Task: estimate the r2SCAN+rVV10 result for monoclinic GeSn2S3Se3 [#8].
Answer: volume 24 Å³ per atom

Q: What does GFN1-xTB (tight binding) give for monoclinic ordered Ga0.75Al0.25P0.5As0.5 [#6]?
A: The volume is 23 Å³ per atom.

Q: What does DFT (PBEsol) give for tetragonal scheelite bismuth vanadate [#88]?
A: The volume is 13 Å³ per atom.
When BiVO4 (Pbcn) is measured, the volume is 13.46 Å³/atom (diffraction).

Q: What does DFT (PBEsol) give for monoclinic ordered K2Sn0.25Si0.75O3 [#6]?
A: The volume is 15 Å³ per atom.

Task: estimate the DFT (PBEsol) result for anti-K2NiF4-type Ca4Bi2O.
Answer: volume 26 Å³ per atom

Task: estimate the GFN1-xTB (tight binding) result for tetragonal ordered AgBr0.5Cl0.5 [#123].
Answer: volume 24 Å³ per atom

Task: estimate the GFN1-xTB (tight binding) result for monoclinic ordered Al0.5Ga0.5As [#8].
Answer: volume 23 Å³ per atom

Q: What does SevenNet-l3i5+D3(BJ) (machine-learned potential) give for monoclinic ordered BiSbSe1.5Te1.5 [#8]?
A: The volume is 30 Å³ per atom.

Task: estimate the rigid-ion Morse (force field) result for monoclinic SnSi2O6 [#5].
Answer: volume 15 Å³ per atom

Q: What does BLYP give for Zn3SeS2 [Imm2]?
A: The volume is 23 Å³ per atom.

Q: What does PBE+D3(BJ) give for monoclinic zirconium tin selenide ZrSn2Se6 [#12]?
A: The volume is 25 Å³ per atom.

Task: estimate the DFT (PBEsol) result for monoclinic ordered CaBr0.5Cl1.5 [#6].
Answer: volume 28 Å³ per atom

Q: What does DFT (r2SCAN) give for triclinic WSnTe2Se2 [#2]?
A: The volume is 29 Å³ per atom.

Task: estimate the DFT (PBE) result for LuScGe2O7 [C2].
Answer: volume 13 Å³ per atom

Q: What does AM05 give for simple cubic selenium?
A: The volume is 22 Å³ per atom.
As measured, Se (P21/c) has a volume of 30.13 Å³/atom (diffraction).

Q: What does SevenNet-0 (machine-learned potential) give for HfSnO4 [Cmmm]?
A: The volume is 13 Å³ per atom.